Calculated properties

We ran DFT-PBEsol on In₃NAs₂ [#156] (biaxial ε_∥ = +1%, (101̄0) plane) and found that its lowest optical phonon at the zone centre (negative if imaginary) is 35.36 cm⁻¹.
When ordered Na₀.₅Li₀.₅BeBi [#164] is calculated with DFT-PBEsol, the lowest optical phonon at the zone centre (negative if imaginary) is 28.92 cm⁻¹.
When Lu₄Te₃SeS₃ [#5] is calculated with DFT-PBEsol (remark: doubtful), the hole mass (harmonic mean over directions) is 0.515 m_e.
When Cu3Au-type MnZn₃ is calculated with DFT-HSE06 (remark: not the ground state), the volume is 15.0 Å³ per atom. When it is measured, the volume is 14.38 Å³/atom (diffraction).
We ran DFT-HSE06 on V6WGe [Pm-3] and found that its density of states within about 0.2 eV of the Fermi level is 0.492 states/eV per atom, its shear modulus (Hill average) is 89.70 GPa, its Young's modulus (Hill average) is 236.6 GPa, its elastic constant C11 is 339.2 GPa, its elastic constant C12 is 156.9 GPa and its elastic constant C44 is 88.75 GPa.
When W₂NiAl₃ [#166] is calculated with DFT-r2SCAN, the volume is 13.6 Å³ per atom.
We ran WC on ordered Hf₁.₅Ti₀.₅CN [#99] and found that its density of states within about 0.2 eV of the Fermi level is 0.241 states/eV per atom.
We ran DFT-PBEsol on CaHfNbIr₂ [#119] and found that its resistivity times mean free path, ρλ (in the basal plane) is 19.69 10⁻¹⁶ Ω m², its resistivity times mean free path, ρλ (along c) is 17.13 10⁻¹⁶ Ω m², its Poisson's ratio (Hill average) is 0.358, its longitudinal speed of sound in a polycrystal is 4.338 km/s, its transverse speed of sound in a polycrystal is 2.039 km/s and its elastic Debye temperature is 248.3 K.
We ran PET-MAD-S 1.6 (machine-learned potential) on BeHgS₂ [#115] (-1.5% axial strain in the [001] direction) and found that its volume is 19.4 Å³ per atom.
We ran vdW-DF3-opt2 on CsAgTe [#187] and found that its elastic Debye temperature is 160.8 K.
We ran DFT-r2SCAN on Fe₂CoGe [#123] (remark: doubtful; without LO-TO splitting) and found that its highest zone-center phonon frequency is 279 cm⁻¹.
When ordered Cd₀.₇₅Hg₀.₂₅S₀.₂₅Te₀.₇₅ [#6] (pressurized to 6 GPa) is calculated with r2SCANh, the theoretical smallest direct gap is 1.249 eV.